At the r2SCAN meta-GGA level, Suzuki phase Na$_6$CdCl$_8$ shows an electron occupation of the 4d subshell per cadmium atom of 10, a band center ε_4d − E$_{VBM}$ of occupied Cd states of -6.20 eV, an electron occupation of the 3p subshell per chlorine atom of 5.7 and a band center ε_3p − E$_{VBM}$ of occupied Cl states of -1.05 eV.

At the r2SCAN meta-GGA level, Li$_2$RhIn (F$\bar{4}$3m) shows a bulk modulus of 78 GPa.

At the r2SCAN meta-GGA level, CoRuAl2 (Fm-3m) shows a ΔE$_f$ of -0.64 eV atom⁻¹.

At the r2SCAN meta-GGA level, CaRhN (P4$_2$/mmc) shows a NN Rh–N separation of 1.87 angstrom and a NN Ca–N separation of 2.55 angstrom.

At the r2SCAN meta-GGA level, MgV$_2$Ni$_9$ (P4/mmm) shows a lightness in the CIE L*a*b* color space of 87, a colour parameter a* of -1, a CIELAB b* of 1 and a CIELAB chroma C* of 1.

According to r2SCAN meta-GGA, Gd$_2$HgPb$_3$ (Cmmm) has a DOS at the Fermi level (SOC included) of 0.48 per eV per atom.

At the r2SCAN meta-GGA level, Ta$_5$CrRu$_4$ (P4/mmm) shows a d ln μ/d ln V of the magnetic moment μ of -2.94 and a hydrostatic bulk modulus of 256 GPa.

According to r2SCAN meta-GGA, Ba$_3$Hf$_2$O$_5$S$_2$ (I4/mmm) has an effective mass of electrons of 0.76 mₑ.

At the r2SCAN meta-GGA level, Mg3Ag2Al (Fd-3m) shows a ΔE$_f$ of -0.17 eV atom⁻¹.

According to r2SCAN meta-GGA, La$_3$Mg$_2$Ag$_3$In (Amm2) has a DOS(E$_F$) of 0.90 per eV per atom.

According to r2SCAN+rVV10, InSe (Pnnm) has a slope of E$_g$ versus pressure of -273 meV/GPa, a calculated band-gap deformation potential dE_g/d ln V of 6.61 eV, a calculated direct-gap volume deformation potential a$_V$ of 1.60 eV and a hydrostatic bulk modulus of 24.2 GPa. In experiments on InSe (3-layer polytype, R3m), the bulk modulus is 35 GPa (ultrasonic measurement).

According to r2SCAN meta-GGA, RbTa(PO$_4$)$_2$ (C2/m) has a C$_{11}$ of 68.5 GPa, a C$_{12}$ of 38.3 GPa, a C$_{13}$ of 7.0 GPa, a C$_{22}$ of 156 GPa, a C$_{23}$ of 16.7 GPa and a C$_{33}$ of 33.1 GPa.

According to HSE06 hybrid DFT, Ba$_3$CuRu$_2$O$_9$ (C2/m) has a calculated electronic band gap of 2.34 eV.

According to r2SCAN meta-GGA, Co5Zn2SiB2 (P4/mbm) has an electron occupation of the 3d subshell per cobalt atom of 8.0, an occupied Co 3d band center relative to the Fermi level of -2.11 eV, an electron occupation of the 3d subshell per zinc atom of 10, an occupied Zn 3d band center relative to the Fermi level of -7.48 eV, an electron occupation of the 3p subshell per silicon atom of 3.1 and an occupied Si 3p band center relative to the Fermi level of -4.98 eV.

According to r2SCAN+U+rVV10, K$_3$MnCl$_6$ (P2$_1$/c) has a V/N of 27.4 A^3/atom.

At the r2SCAN meta-GGA level, VWNi$_6$ (Pmm2) shows a V/N of 11.2 A^3/atom.